First-principles data

tetragonal Cu₃AsS₄, carbon at the sulfur position (C_S), substitution level 1/16 by MACE-MPA-0 (machine-learned potential) => substitution energy 3.06 eV
(101̄0)-oriented trigonal Cd₅ZnTe₆ surface (space group P31m, trigonal), film 6.8 angstroms in thickness by HSE06 hybrid DFT => computed smallest direct gap 2.565 eV
MnP-type PdGe (space group Pnma), (110) surface, 9.1 Å film by r2SCAN meta-GGA => mean distance to the nearest neighbour 2.454 Å, distance between the film's outermost nuclei 8.182 Å, shortest distance between two atoms 2.385 Å
(1 1 0)-oriented orthorhombic HgGeSe surface (space group Pmn2₁, orthorhombic), film 6.6 angstroms in thickness by HSE06 hybrid DFT => ionization energy 4.76 eV
PdCrO4 (space group I41md), (110) surface, 8.9 Å film by MGGAC => net magnetic moment 0.17 μB/atom
CoSb₂O₃Br₂, sheet by r2SCAN meta-GGA (remark: not the ground state) => largest spin moment on one atom 2.545 μB
Ga3AlN3P (space group R3m) by DFT-LDA => bulk modulus 155 GPa
(1 0 0)-oriented monoclinic VPt₃ surface (space group P2₁/m, monoclinic), film 9.4 angstroms in thickness by DFT (PBEsol) => work function 5.43 eV
(0001)-oriented rhombohedral Sc₄Pd₂Al surface (space group R3̄m, rhombohedral), film 22.0 angstroms in thickness by MS-B86bl (remark: doubtful: the cell isn't fully relaxed) => density of states within about 0.2 eV of the Fermi level 0.681 states/eV per atom
monoclinic Co₇Pt₃ (space group C2/m, monoclinic) by r2SCAN meta-GGA => formation energy -0.10 eV/atom
Sc3ZrSn2N2 (space group P3m1) by BEEF-vdW => density of states within about 0.4 eV of the Fermi level 0.401 states/eV per atom
triclinic TiSn₂PtSe₈ (space group P1, triclinic), neutral tin vacancy (V_Sn) (site 2 of 2), cell size N_atoms = 24 by r²SCAN+rVV10 => density of states within about 0.4 eV of the Fermi level 0.145 states/eV per atom
orthorhombic SrCd₂ (space group Imma, orthorhombic) by MACE-MPA-0 (machine-learned potential) => volume 30.0 Å³/atom; vs lab value: volume = 28.46 Å³/atom (diffraction)
monoclinic In₃Ga₄P₃As₄ (space group Cm, monoclinic), silicon at the phosphorus position (Si_P) (site 2 of 3), substitution level 1/9 by PET-OMat-S+D3(BJ) (machine-learned potential) => substitution energy 1.65 eV
trigonal lead(II) iodide (space group P3m1, trigonal), sheet, 3 monolayers by HSE12 => computed band gap 3.32 eV; vs lab value: PbI2 (R-3m): band gap = 2.8 eV (film, 2 layers, scanning tunnelling spectroscopy)
monoclinic PbSnMgSe₃ (space group C2, monoclinic) by HSE06 hybrid DFT => computed band gap 0.76 eV
rhombohedral Cu₃TaS₃Te (space group R3m, rhombohedral), neutral native tantalum interstitial (Taᵢ), 32 atoms per supercell, pure elements as reference by DFT (PBEsol) => formation energy 3.32 eV
Y5Ag2In (space group I4/mcm), neutral O interstitial, 32-atom cell, from the pure elements by DFT-LDA (remark: doubtful: it includes the strain energy of another functional's geometry) => formation energy -6.90 eV
(0 0 1)-oriented monoclinic AgGaOS surface (space group P2₁/c, monoclinic), film 14.6 angstroms in thickness by HLE17 => electron affinity 5.64 eV
(112̄0)-oriented hexagonal NdAgSn surface (space group P6₃mc, hexagonal), film 4.7 angstroms in thickness by DFT (PBEsol) => net magnetic moment 1.16 μB/atom
(112̄0)-oriented trigonal KNaPH surface (space group P3m1, trigonal), film 9.9 angstroms in thickness by DFT-LDA (remark: doubtful: it includes the strain energy of another functional's geometry) => surface energy 0.43 J/m2
cubic PtInGa (space group F4̄3m, cubic) by LAK => computed band gap 0.00 eV
tetragonal TaRh₂Ni (space group P4/mmm, tetragonal), neutral hydrogen at an interstitial site (Hᵢ), cell size N_atoms = 32 by vdW-DF-C09 => density of states within about 0.4 eV of the Fermi level 0.625 states/eV per atom
monoclinic Ba₂SrIrO₆ (space group C2/m, monoclinic) by sX-LDA => largest spin moment on one atom 1.837 μB
monoclinic tantalum monoboride (space group P2₁/m, monoclinic) by DFT (PBEsol) => volume 11.1 Å³/atom; vs lab value: TaB (Cmcm): volume = 11.21 Å³/atom (diffraction)
hexagonal Sr₃AuIn₃Ge₂ (space group P6̄2m, hexagonal) by HSE06 hybrid DFT => computed band gap 0.00 eV
cubic Co₂ZnSi (space group Fm3̄m, cubic) by vdW-DF-cx (remark: doubtful: the average over energy may be far from the value at the Fermi level itself, and can even change the other way) => density of states within about 0.2 eV of the Fermi level 0.690 states/eV per atom
La₂C₂O, (010) film, thickness: approx. 9 Å, indexing: ordered cell, substitution: Si for outermost C by HISS => computed band gap 0.00 eV
trigonal Hf₃ZrTaS₁₀ (space group P3m1, trigonal), neutral sulfur vacancy (V_S) (site 4 of 10), cell size N_atoms = 45 by HISS => density of states within about 0.4 eV of the Fermi level 0.145 states/eV per atom
tetragonal silver mercury iodide (space group P4̄2m, tetragonal), aluminum at the mercury position (Al_Hg), substitution level 1/4 by DFT-LDA => substitution energy 0.15 eV
LaNiCuSi2 (space group I-4m2), (100) surface, 8.2 Å film by DFT (PBEsol) => work function 3.93 eV
CaMgGa2Al, (100) film, about 11 Å thick, with Ge for the outermost Al by DFT-LDA => computed band gap 0.00 eV